compound & space group & system & functional & remark & calculated band gap [eV] & experiment \\
\hline
intermetallic TiRuRhAl & Imm2, No. 44 & - & DFT-HSE06 & - & 0.48 & - \\
hafnium tantalum carbide Hf2TaC2 & R-3m, No. 166 & - & DFT-HSE06 & - & 0.00 & - \\
intermetallic ScTiMn4 & F-43m, No. 216 & - & DFT-HSE06 & doubtful & 0.00 & - \\
lanthanum gold indium oxide LaAu2InO4 & P-3m1, No. 164 & - & B3PW91 & - & 1.76 & - \\
HgCd4S4Te & Imm2, No. 44 & +2% biaxial strain parallel to (001) & DD-r²SCANH+SOC & - & 1.30 & - \\
scandium zinc rhodium oxide ScZnRhO4 & Imma, No. 74 & -0.75% biaxial strain parallel to (100) & GW (G0W0@PBE) & - & 1.89 & - \\
VTa2CN2 & Cm, No. 8 & at the lattice parameters of Ta2NbCN2 & DFT-PBEsol & - & 0.00 & - \\
cadmium zirconium nitride CdZr2N & R-3m, No. 166 & - & DFT-r2SCAN & - & 0.00 & - \\
intermetallic HfZn3 & I4/mmm, No. 139 & - & r²SCAN+SOC & - & 0.00 & - \\
cubic BaSi2 & - & -2.4% biaxial strain parallel to (001) & DFT-HSE06 & - & 0.27 & unstrained BaSi2 (orthorhombic BaSi2 type, Pnma): band gap = 1.3 eV (300 K, indirect) \\
barium magnesium bismuth fluoride BaMgBiF & P4/nmm, No. 129 & +2% biaxial (001) strain at constant perpendicular cell length & PBE0 & - & 2.21 & unstrained BaMgBiF (LaOAgS-type (1111) tetragonal, P4/nmm): band gap = 0.9 eV (powder, diffuse reflectance) \\
Mg3CdS2Te2 & Pm, No. 6 & +1.5% biaxial strain parallel to (001) & DFT-HSE06 & - & 1.91 & - \\
ordered Ga0.2Al0.8N & Imm2, No. 44 & - & DFT-PBEsol & - & 3.06 & - \\
cadmium iodide CdI3 & C2, No. 5 & - & DFT-HSE06 & doubtful: it relaxed to a cell whose proportions differ from the given one's by over 8% & 3.00 & - \\
indium aluminum antimonide In6AlSb7 & R3m, No. 160 & - & B3LYP+SOC & - & 0.26 & - \\
Hg3Cd3Se2Te4 & Cm, No. 8 & -1.2% uniaxial strain parallel to [010] & DFT-HSE06 & - & 0.59 & - \\
lutetium copper oxide LuCuO2 & R-3m, No. 166 & - & TASK & - & 3.26 & - \\
ordered Sn0.5Ge0.5Se2 & C2/m, No. 12 & -0.75% biaxial strain parallel to (100) & N12-SX & - & 0.77 & - \\
Tl2MgSiSe4 & I-42m, No. 121 & - & r²SCAN0 & - & 2.11 & - \\
Mo2W2S7Se & P3m1, No. 156 & +1.5% biaxial (0001) strain at constant perpendicular cell length & DFT (LDA) & - & 0.40 & - \\
niobium nickel germanide NbNiGe & P4/nmm, No. 129 & - & rSCAN & - & 0.00 & - \\
intermetallic Ca2PdAu & Fm-3m, No. 225 & +1% biaxial strain parallel to (110) & MS2 & - & 0.00 & - \\
lead magnesium sulfide Pb4MgS5 & R-3m, No. 166 & under 0.5 GPa & HISS & - & 0.88 & - \\
intermetallic RuAg & Pm-3m, No. 221 & - & GW (G0W0@PBEsol) & - & 0.00 & - \\
Hg3CdSTe3 & R3m, No. 160 & - & DFT-HSE06 & - & 0.30 & - \\
intermetallic PtNi & R-3m, No. 166 & -0.5% biaxial strain parallel to (11-20) & DFT-r2SCAN & - & 0.00 & unstrained Pt0.5Ni0.5 (alloy, disordered fcc, Fm-3m): band gap = 0 eV (a metal, no gap) \\
CsC & Immm & - & DFT-HSE06 & - & 4.08 & - \\
rubidium thallium lead chloride RbTlPb2Cl6 & R3, No. 146 & at the lattice parameters of KTlPb2Cl6 & r²SCANh & - & 3.86 & - \\
lithium iron fluoride LiFeF6 & R-3, No. 148 & at the lattice parameters of LiOsF6 & DD-PBE0 & - & 5.69 & - \\
potassium lanthanum zirconium oxide KLaZr2O6 & P4/mmm, No. 123 & - & DFT-HSE06 & - & 4.57 & - \\
KMgBN2 & I-4m2 & - & DFT (LDA) & - & 1.21 & - \\
K2ThSnSeS3 & Pm & - & DD-r²SCANH+SOC & - & 2.47 & - \\